{"formula": "Al4Sr", "sg": "I4/mmm", "case": "neutral V_Sr, 45-site supercell, μ_Al at the Al-rich limit", "xc": "DFT (PBEsol)", "remark": "doubtful", "E_form [eV]": 1.75}
{"formula": "Si6CGe5", "sg": "Cm", "case": "Sn_Si (site 3 of 6), 1 out of 18", "xc": "DFT (PBE)", "remark": "doubtful: it includes the strain energy of another functional's geometry", "substitution energy [eV]": 0.60}
{"formula": "NiIrGe2", "sg": "Pmn2_1", "case": "(1 0 0) face, 7.3 Å slab", "xc": "DFT (PBEsol)", "density of states within about 0.2 eV of the Fermi energy [states/eV per atom]": 0.599}
{"formula": "LiInAsCl", "sg": "R3m", "case": "Se substituting for Cl, 1 in 7", "xc": "PBE+D3(BJ)", "computed width of the largest electronic gap close to EF [eV]": 1.071, "computed gap between the highest occupied and lowest unoccupied levels [eV]": 0.000}
{"formula": "PtSnTe4", "sg": "C2/m", "case": "(1 0 0) face, 21.9 Å slab", "xc": "r2SCAN meta-GGA", "E_vac − EF [eV]": 4.62}
{"formula": "Al2Zn3Pt3", "sg": "Pm", "case": "neutral V_Zn (next to 3 Al, 6 Pt and 4 Zn), 32-atom supercell, referenced to the pure elements", "xc": "DFT (PBEsol)", "E_form [eV]": 1.03}
{"formula": "Al4B2O", "sg": "Cm", "xc": "SCAN", "remark": "doubtful: it includes the strain energy of another functional's geometry", "formation energy per atom [eV atom⁻¹]": -0.40}
{"formula": "GeS", "sg": "R3m", "case": "neutral H_i, 32-site supercell, μ_Ge at the Ge-rich limit", "xc": "r2SCAN meta-GGA", "remark": "doubtful: it includes the strain energy of another functional's geometry", "E_form [eV]": 1.65}
{"formula": "SnAlY2Ge2", "case": "film with its surfaces parallel to the (100) planes, ~10 Å thick, indexed on the ordered crystal's axes", "xc": "DFT-LDA", "density of states within about 0.2 eV of the Fermi energy [states/eV per atom]": 0.516}
{"formula": "MoPI", "sg": "P6_3mc", "case": "S_I, 1 out of 8", "xc": "r²SCAN+rVV10", "substitution energy [eV]": -1.79}
{"formula": "NiRuGe2", "sg": "P4/mmm", "case": "(1 1 0) face, 6.4 Å slab", "xc": "DFT (PBEsol)", "density of states within about 0.2 eV of the Fermi energy [states/eV per atom]": 0.628}
{"formula": "ordered Mg0.5Zn0.5O", "sg": "P3m1", "xc": "DFT (PBEsol)", "computed Eg^dir [eV]": 1.726, "expt.": "Mg0.5Zn0.5O (alloy, P63mc): band gap = 4.5 eV (film)"}
{"formula": "ordered Sn0.5Ge0.5S", "sg": "P2_1/m", "case": "freestanding sheet, 1-layer", "xc": "rev-vdW-DF2", "remark": "doubtful", "energy of cleavage [J m-2]": 0.50}
{"formula": "ScInGa2O6", "sg": "R3", "case": "neutral Ga vacancy (site 2 of 2), 40-atom cell", "xc": "DFT-LDA", "total spin moment ms of the cell [μB]": 3, "maximum atom-resolved spin moment [μB]": 0.554}
{"formula": "HfZrTaSe6", "case": "neutral Se vacancy (next to 1 Hf and 2 Zr) in a sheet, 27-atom cell", "xc": "PW91", "density of states within about 0.4 eV of the Fermi energy [states/eV per atom]": 0.398}
{"formula": "delta-TiH2", "xc": "DFT (PBEsol)", "density of states within about 0.2 eV of the Fermi energy [states/eV per atom]": 0.580, "Fermi-surface average of vF [10⁵ m/s]": 1.909}